Calculated properties

Within r2SCAN+SOC, tetragonal SrPd2Sn2 (I4/mmm, no. 139) is found to have a volume of 23.9 Å³/atom. Within PET-OMAD-S (machine-learned potential), tetragonal MgCu2GeTe4 (I-42m, no. 121) is found to have a volume of 28.0 Å³/atom. Nb5Ge (P2/m) was studied in PET-MAD-S 1.6 (machine-learned potential), where its volume equals 17.5 Å³/atom. Within PET-MAD-S 1.6 (machine-learned potential), trigonal CsRbLiAlH6 (P3m1, no. 156) is found to have a volume of 15.5 Å³/atom. monoclinic YN2 (C2/c, no. 15) was studied in r2SCAN+SOC, where its volume equals 12.6 Å³/atom. Within optB88-vdW, HfTe (P-6m2) is found to have a volume of 24.1 Å³/atom. Within HSE06, SnSi2Ge4C (Pm) is found to have a volume of 20.2 Å³/atom. Within PBEsol, hexagonal ScInCO (P6_3mc, no. 186) is found to have a volume of 13.6 Å³/atom. trigonal Cs2TeO3 (P321, no. 150) was studied in r2SCAN, where its volume equals 26.6 Å³/atom. Within r2SCAN, ceria (CeO2) (Fm-3m) (-1.5% biaxial strain in the (110) plane) is found to have a volume of 13.2 Å³/atom. In experiments on unstrained CeO2 (Fm-3m), the volume is 13.19 Å³/atom (295 K, diffraction). Within r2SCAN, Nowotny–Juza LiZnP is found to have a volume of 15.5 Å³/atom. As measured, it has a volume of 16.08 Å³/atom (diffraction). hexagonal Ti2MoB6 (P6/mmm, no. 191) was studied in r2SCAN, where its volume equals 8.5 Å³/atom.